Zr3Co2Cu3 in P-62m | MACE-MPA-0 (machine-learned potential) | Hill-averaged shear modulus G_H: 49.31 GPa | Young's modulus E in the Hill approximation: 131.8 GPa | elastic tensor component C11: 199.8 GPa | elastic tensor component C12: 89.65 GPa | elastic tensor component C13: 111.3 GPa | elastic tensor component C33: 182.1 GPa
YSO in P1 | HISS | reciprocal of the direction-averaged inverse hole effective mass: 1.686 m0
MgSc3Ru6Ni2 in R3m, with the lattice vectors of YSc3Ru6Ni2 | r2SCAN | mean nearest-neighbor separation: 2.705 angstrom | average Mg-site bond length (16 nearest neighbors): 3.037 angstrom
F in I4/m | HSE06+D3 | calculated band gap: 6.59 eV
Ti4IrAu in P4/mmm | PBEsol (remark: doubtful: the average over energy may be far from the value at the Fermi level itself, and can even change the other way) | electronic density of states near the Fermi level (within about 0.2 eV): 0.500 states/eV per atom
Hf2V2C3N in R-3m | HSE06 | heat of formation: -0.95 eV per atom
Ag2Cu2Al in Imm2, uniaxial [100] strain of -1% | r2SCAN | longest Al bond length in the first coordination shell: 2.979 angstrom | average transverse strain: 0.464 %
PtNi in R-3m, magnetic moments reversed on every other (10-11) plane | PBEsol | electronic density of states near the Fermi level (within about 0.4 eV): 1.942 states/eV per atom | largest atomic spin magnetic moment: 0.134 Bohr magnetons | E − E(FM start): 53.00 meV per Ni atom; vs experiment: Ni0.5Pt0.5 (alloy, Fm-3m): ordered moment = 0.28 μB (for Ni, magnetic diffuse neutron scattering)
TiZr2C2 in Immm | HSE06 | electronic density of states near the Fermi level (within about 0.2 eV): 0.392 states/eV per atom
Ga6In2N in Fm-3m | PBEsol | V/N: 18.6 Å^3/atom
ZrMoSn2S8 in C2/m | PBEsol | V/N: 22.3 Å^3/atom
RuCo3NiAg3 in P1, 53% unlike-species pairs, P1 ordering | r2SCAN (remark: doubtful) | V/N: 13.8 Å^3/atom
PbCdSTe in R3m, (0001) biaxial strain, ε_∥ = +3%, ε_⊥ = 0 | r2SCAN | energy difference ΔE with respect to the unstrained lattice: 17.47 meV per atom | average of the two in-plane principal stresses (tension taken as positive): 3.362 GPa
La2Pt in R-3m | PBEsol | heat of formation: -0.71 eV per atom
RbNa2Li3P2 in R-3m | DD-r2SCANH | calculated band gap: 2.04 eV
K4Cu2PSb in Amm2 | evGW@r2SCAN | calculated band gap: 2.23 eV
GaB2NP2 in P3m1, with the lattice vectors of GaB2NAs2 | HSE06 | elastic tensor component C33: 302.4 GPa | elastic tensor component C44: 104.9 GPa | ν (Hill average): 0.094 | isotropic aggregate V_P: 8.715 km s⁻¹ | isotropic aggregate V_S: 5.834 km s⁻¹ | Debye temperature derived from elastic moduli: 806.6 K
Sr2LuSbO6 in C2/m | HSE06+BSE | R(589 nm): 10.73 % | index of refraction at 589 nm: 1.974
MgAl2SnO6 in P-3m1, pressure: 3 GPa | HSE06+D3 | relative volume change: -4.428 %
Hg2MgSTe2 in I-4m2 | HSE06 | calculated E_g^dir: 1.054 eV
Ba3InO in Pm-3m | SCAN | electronic density of states near the Fermi level (within about 0.2 eV): 0.938 states/eV per atom
Mo8Ni in I4/mmm | PBEsol | heat of formation: 0.11 eV per atom
Ce4CuIn3 in P4/mmm | PET-OMat-S (machine-learned potential) | V/N: 25.4 Å^3/atom
La2SbSe in Fd-3m, (001) biaxial strain, ε_∥ = +2.4%, ε_⊥ = 0 | HSE06 | calculated band gap: 0.00 eV
NiAu2Cu5 in Pmmm | PBEsol | V/N: 12.8 Å^3/atom
Cs2PtIClBr2 in Pm | r2SCAN | compression modulus: 9 GPa
ZnAl2SnN4 in Pm, 46% unlike-species pairs, Pm ordering | GW (G₀W₀@HSE06) | calculated band gap: 2.60 eV
3R-molybdenum diselenide in R3m, uniaxial [0001] strain of -1% | HSE12 | calculated band gap: 1.59 eV; vs experiment: MoSe2 (3-layer polytype, R3m): optical gap = 1.4 eV (nanostructure, 2 layers, 4 K, photoluminescence)
CoRu2Fe in P4/mmm | BLYP+SOC (remark: doubtful) | net spin moment: 0.06 Bohr magnetons per atom
Co2NiCu in P21/m | vdW-DF-cx | calculated band gap: 0.00 eV
Mg4Sc6HfZr in I4/mmm, -1% biaxial strain in the (001) plane | rev-vdW-DF2 | electronic density of states near the Fermi level (within about 0.4 eV): 1.116 states/eV per atom
ScSbTe in P4/nmm | HSE06 | V/N: 25.1 Å^3/atom